DFT results

TiVCo2Si2 (Pmc21), -2.4% uniaxial strain along [001]
functional: PBE
average volume per atom: 12 Å^3/atom

AgWK2Br6 (Fm-3m, #225), under an applied pressure of 4 GPa
functional: PET-MAD-S 1.6 (machine-learned potential)
average volume per atom: 28 Å^3/atom

InSb (Immm)
functional: PET-OMAD-S (machine-learned potential)
average volume per atom: 27 Å^3/atom
lab value: InSb (F-43m): volume 34.12 Å³/atom (diffraction)

Chevrel-phase Mo6NaSe8
functional: PBEsol
average volume per atom: 20 Å^3/atom
lab value: volume 20.66 Å³/atom (300 K, diffraction)

AlMn3Pt4 (Im-3m, #229)
functional: PBEsol
remark: not the ground state
average volume per atom: 14 Å^3/atom

antiperovskite Cr3GaN (Pm-3m)
functional: PBEsol
average volume per atom: 11 Å^3/atom

CuPt-ordered Ga2PAs (R3m), +2.4% uniaxial strain along [0001]
functional: PET-OMat-S (machine-learned potential)
average volume per atom: 23 Å^3/atom

Zn2LiNa3S4 (Imm2, #44), under an applied pressure of 10 GPa
functional: LDA
average volume per atom: 16 Å^3/atom

AgAl (Pm-3m, #221)
functional: r²SCAN
average volume per atom: 16 Å^3/atom
lab value: AgAl (R-3m): volume 17.18 Å³/atom (diffraction)

TiHfS4 (Pc, #7)
functional: LDA
average volume per atom: 18 Å^3/atom

MoW7 (P-4m2, #115), uniaxially strained by -1.5% along [110]
functional: PET-OMat-S (machine-learned potential)
average volume per atom: 16 Å^3/atom

SrBaSb4O12 (P2/m, #10)
functional: MACE-MPA-0 (machine-learned potential)
average volume per atom: 16 Å^3/atom

InCuNF (P3m1, #156)
functional: BLYP
average volume per atom: 17 Å^3/atom

In2GeSiO7 (Cm), +1.5% biaxial strain in the (001) plane
functional: PBE
average volume per atom: 13 Å^3/atom

MoTaSSe3 (P3m1, #156)
functional: PBE+D3(BJ)
average volume per atom: 20 Å^3/atom

Ge3Si (P-6m2, #187), uniaxially strained by -3% along [0001]
functional: r²SCAN
average volume per atom: 22 Å^3/atom